| Crystal | Symmetry | Case | Theory | Remark | Maximum zone-center phonon frequency (no LO-TO splitting) [cm⁻¹] | lab value |
|---|---|---|---|---|---|---|
| Mg4SeTe3 | R3m | - | r2SCAN | without LO-TO splitting | 307 | - |
| Cd1 Ga2 Sc3 | No. 123 | - | r2SCAN | without LO-TO splitting | 231 | - |
| Rb2LiRhBr6 | P-3m1 | - | PBEsol | without LO-TO splitting | 291 | - |
| Be1 Se1 | No. 129 | uniaxial strain ∥ [100]: +1% | LDA | without LO-TO splitting | 616 | Be1 Se1 (F-43m): highest zone-centre phonon 501 cm⁻¹ (film, Raman scattering) |